Computed values

| compound | space group | system | experiment | functional | remark | result |
|---|---|---|---|---|---|---|
| anatase TiO2 | I41/amd | +2.4% uniaxial strain along [001], other dimensions held | unstrained TiO2 (anatase, I41/amd): highest zone-centre phonon = 639 cm⁻¹ (powder, Raman) | GFN1-xTB (tight binding) | without LO-TO splitting | highest optical phonon frequency at Γ 525 cm-1 |
| VBrCl | Cm | +0.5% uniaxial strain along [100] | - | PBE+D3(BJ) | - | net spin moment 0.00 μ_B/atom |
| Hf3TiO8 | I-42m | +1.2% uniaxial strain along [110] | - | PET-MAD-S 1.6 (machine-learned potential) | - | total energy per atom referenced to zero strain 0.032 meV per atom; uniaxial tensile stress (negative in compression) 0.331 GPa |
| SnHf3S8 | P-3m1 | +3% biaxial strain in the (0001) plane | - | PBE+D3(BJ) | - | atomic volume 22.8 A^3/atom |
| PbSi4C5 | I-4 | - | - | DFT-PBEsol | without LO-TO splitting | highest optical phonon frequency at Γ 808 cm-1 |
| In8Se5S3 | P3m1 | - | - | PBE+D3(BJ) | - | a-axis lattice constant 3.967 angstrom; unit cell dimension c 32.67 angstrom; ρ 5.257 g/cm³; average nearest-neighbor distance ⟨d_NN⟩ 2.608 angstrom; minimum first-shell coordination distance d_min of Se 2.641 angstrom; longest Se–neighbour distance in the first coordination sphere 2.643 angstrom |
| LiTaN2 | R-3m | - | - | DFT-PBE | - | m_h* (harmonic average over directions) 0.367 m_e |
| zinc-blende SnGe | - | - | - | DFT-PBE | - | atomic volume 30.3 A^3/atom |
| Ta3Hf3BC5 | Cm | +1.6% biaxial strain in the (001) plane, other dimensions held | - | DFT-PBEsol | - | average nearest-neighbor distance ⟨d_NN⟩ 2.265 angstrom; minimum first-shell coordination distance d_min of C 2.245 angstrom; longest C–neighbour distance in the first coordination sphere 2.342 angstrom |
| Cd3Y | Fm-3m | at 2 GPa | - | DFT (LDA) | - | D(E) averaged from about 0.2 eV below to about 0.2 eV above E_F 0.302 states/eV per atom; mean Fermi speed 8.646 10⁵ m/s |
| Rb2MnF6 | Fm-3m | - | volume = 16.64 Å³/atom (diffraction) | PET-OMat-S+D3(BJ) (machine-learned potential) | - | atomic volume 17.5 A^3/atom |
| NbSr2NaS6 | Fm-3m | - | - | DFT-PBEsol | - | D(E) averaged from about 0.2 eV below to about 0.2 eV above E_F 0.788 states/eV per atom |
| InScN2 | P4/mmm | - | - | DFT-PBE | doubtful | ε_∞ (isotropic average) 11.48; direction-averaged n(0) 3.389 |
| Cu2BaGeO4 | P-3m1 | - | - | DFT (r2SCAN) | - | net spin moment 0.08 μ_B/atom |
| NaBCl4 | Cmcm | - | - | PBE+D3(BJ) | - | atomic volume 23.3 A^3/atom |
| Al2InP3 | P3m1 | +2% uniaxial strain along [1-100] | - | DFT-PBE | - | total energy per atom referenced to zero strain 2.988 meV per atom; uniaxial tensile stress (negative in compression) 2.144 GPa |